crystal & symmetry & case & functional & remark & result & experimental value \\
\hline
orthorhombic tridymite (silica) & C222$_{1}$, orthorhombic & +1.5% axial strain in the [010] direction & non-SCC DFTB (tight binding) & - & atomic volume 14.0 Å³/atom & unstrained SiO2 (C2221): volume = 15.08 Å³/atom (diffraction) \\
PtTiSi & F-43m & - & DFT-r2SCAN & doubtful & electronic DOS in a window of about ±0.2 eV centered on the Fermi energy 0.824 states/eV per atom; spin polarization P close to the Fermi level 70.27 % & - \\
collapsed tetragonal Ca122 & - & biaxially strained by -2.4% in the (110) plane & LDA (VWN) & - & electronic DOS in a window of about ±0.2 eV centered on the Fermi energy 0.481 states/eV per atom & - \\
La2Sn2O7 & Fd-3m & - & HSE06@PBE & - & calculated minimum direct band gap 4.411 eV & band gap = 4.3 eV (pyrochlore) \\
monoclinic Ge$_{2}$SiN$_{4}$ & Pm, monoclinic & applied [001]–[010] shear of +1.2% & DFT-PBEsol & doubtful & hole effective mass (harmonic mean over directions) 5.413 mₑ & - \\
trigonal Sc$_{2}$Ge$_{2}$Se$_{2}$S$_{3}$ & P3m1, trigonal & biaxially strained by -0.5% in the (0001) plane & PBEsol0 & doubtful: it includes the strain energy of another functional's geometry & strain energy -3.029 meV per atom & - \\
β′-ZnAg & Pm$\bar{3}$m, cubic & - & PET-OMat-S (machine-learned potential) & - & atomic volume 16.1 Å³/atom & volume = 15.72 Å³/atom (diffraction) \\
orthorhombic SnGe$_{2}$ & Pnnm, orthorhombic & - & DFT-r2SCAN & - & electronic DOS in a window of about ±0.2 eV centered on the Fermi energy 0.448 states/eV per atom & - \\
TaNbAsP & Imm2 & at 2.5 GPa & DFT (LDA) & - & electronic DOS in a window of about ±0.2 eV centered on the Fermi energy 0.158 states/eV per atom & - \\
cubic double perovskite strontium magnesium tungstate & - & (001) in-plane biaxial strain of +3.6%, no out-of-plane cell relaxation & HSE06@PBE & - & calculated E$_{g}$ 4.50 eV & unstrained Sr2MgWO6 (I4/m): optical gap = 3.6 eV (at room temperature, from the onset of optical absorption) \\
Ga5Al3N8 & P3m1 & +0.5% uniaxial strain along [1-100] & DFT-PBEsol & - & strain averaged over the two transverse directions -0.123 % & - \\
rhombohedral BaCaF$_{4}$ & R$\bar{3}$m, rhombohedral & biaxially strained by +0.75% in the (11$\bar{2}$0) plane & HSE06@PBE & - & calculated E$_{g}$ 8.60 eV & - \\
cubic Na$_{4}$Br$_{3}$Cl & Pm$\bar{3}$m, cubic & at p = 0.5 GPa & DFT-PBEsol & - & atomic volume 24.6 Å³/atom & - \\
CuFe7C2 & P4/mmm & -0.5% biaxial strain in the (001) plane & DFT-PBE & doubtful: it includes the strain energy of another functional's geometry & strain energy 10.64 meV per atom & - \\
matlockite-type SrFI & - & - & DFT-r2SCAN & doubtful & hole effective mass (harmonic mean over directions) 0.955 mₑ & - \\
rhombohedral RuCo$_{3}$GeSi$_{3}$ & R3, rhombohedral & - & PET-OMat-S (machine-learned potential) & - & lowest q = 0 optical phonon frequency ν$_{opt}$ (minus sign if imaginary) 143.9 1/cm & - \\
tetragonal Fe$_{3}$Ni$_{2}$ & P4/mmm, tetragonal & biaxially strained by +1.5% in the (100) plane & PET-OMat-S (machine-learned potential) & - & atomic volume 11.6 Å³/atom & - \\
SnSi7C8 & R3m & -1% biaxial strain in the (0001) plane & GFN1-xTB (tight binding) & - & hole effective mass (harmonic mean over directions) 1.360 mₑ & - \\
CrPdOSe & Pm & - & DFT (LDA) & - & cell parameter a 5.126 Å; b-axis length 3.041 Å; unit cell dimension c 7.136 Å; ρ$_{calc}$ 7.779 g/cm^3; average nearest-neighbor distance 2.061 Å; β angle of the conventional unit cell 103.5 deg & - \\
rhombohedral Sc$_{2}$InAl$_{2}$N$_{5}$ & R3m, rhombohedral & 25% unlike-species pairs, R3m ordering & PET-OMat-S (machine-learned potential) & - & energy difference ΔE with respect to the R$\bar{3}$m arrangement having 0% dissimilar-atom pairs -16.98 meV per atom & - \\
orthorhombic BaSnZr$_{2}$O$_{6}$ & Amm2, orthorhombic & - & DFT-PBE & without LO-TO splitting & highest Γ-point phonon frequency 686 1/cm & - \\
monoclinic molybdenum sulfide selenide & C2/m, monoclinic & biaxially strained by -1% in the (100) plane & r²SCAN+rVV10 & doubtful & electron effective mass 0.56 mₑ & - \\
hexagonal titanium & P6/mmm, hexagonal & at p = 4 GPa & DFT-PBEsol & - & calculated E$_{g}$ 0.00 eV & Ti (P63/mmc) at ambient pressure: band gap = 0 eV (a metal, no gap) \\
CdZn5O6 & P-4m2 & on the lattice of MgZn5O6 & DFT-PBE & - & calculated minimum direct band gap 0.404 eV & - \\